Calculated properties

- Zr4SSeTe6, atomically thin sheet: PBE electron work function 4.94 eV
- NbW in Cmmm: PBE atomic volume 16.9 A^3/atom
- Cu6SnGe in Pmm2, +3% [001] uniaxial strain, lateral dimensions fixed: PBE calculated electronic band gap 0.00 eV
- ScBa2NbO6 in P4/mmm, ε_biax = +4.5% in the (001) plane, all other strains zero: PBEsol average nearest-neighbour interatomic distance 2.224 Å, distance from niobium to the closest atom in its first coordination shell 1.929 Å, d_max from Nb to its first coordination shell 2.142 Å
- GeSb2Se2Te2, atomically thin sheet, +0.75% equibiaxial in-plane strain: PET-OMAD-S (machine-learned potential) E_strain 0.521 meV/atom, average in-plane stress σ_2D (+ tensile, − compressive) 0.540 N/m
- Ge2SSe, atomically thin sheet, uniaxial strain ε_xx = +1%, x ∥ shortest lattice vector: LDA (remark: without LO-TO splitting) highest phonon wavenumber at q = 0 (without LO–TO splitting) 309 cm⁻¹
- Pb2Mg3S4Se in Imm2: PBEsol crystal density 4.196 g cm⁻³, average nearest-neighbour interatomic distance 2.577 Å, cell parameter a 4.175 Å, lattice parameter b 4.242 Å, c 31.04 Å, mean Mg-site bond distance (CN = 4) 2.485 Å
- Cd2FeClBr5 in P3m1: HSE06 largest atomic spin magnetic moment 3.692 μB
- RbNbSe3 in Amm2: PBEsol minimum optical phonon frequency ω_min at the Γ point (imaginary modes negative) 54.73 cm⁻¹
- cubic BaSi2: PBEsol heat of formation -0.43 eV atom⁻¹ [expt.: BaSi2 (Pnma): formation enthalpy -140 kJ/mol (powder, Knudsen effusion vapour pressures)]
- IrNi3Si4 in Pm: MACE-MPA-0 (machine-learned potential) incompressibility 169 GPa
- SiGe in Pm, +1% biaxial strain parallel to (001): PBE d_max from Si to its first coordination shell 2.472 Å, ε_zz (z normal to the (001) plane) -0.315 %
- InGaSeTe, atomically thin sheet, +1.2% equibiaxial in-plane strain: PBEsol (remark: doubtful) IP 5.05 eV
- cubic perovskite KMnF3 in Pm-3m: MACE-MPA-0 (machine-learned potential) (remark: not the ground state) polycrystalline longitudinal sound velocity 5.543 km s⁻¹, aggregate shear-wave velocity V_S 3.061 km s⁻¹, Θ_D (elastic) 406.0 K [expt.: longitudinal speed of sound 5.581 km/s (cubic perovskite, 298 K, Hill average of single-crystal elastic constants, ultrasonic pulse), transverse speed of sound 3.08 km/s (perovskite structure, polycrystal), Debye temperature 408.7 K (perovskite, single crystal, 298 K, from elastic constants, from Hill average velocities, ultrasonic pulse)]
- Bi2Te3, atomically thin sheet, +1% equibiaxial in-plane strain: PBEsol (remark: without LO-TO splitting) highest phonon wavenumber at q = 0 (without LO–TO splitting) 145 cm⁻¹
- h-BN, -0.75% uniaxial strain parallel to [1-100]: LDA (remark: doubtful) harmonic mean of the directional hole effective masses 1.101 m0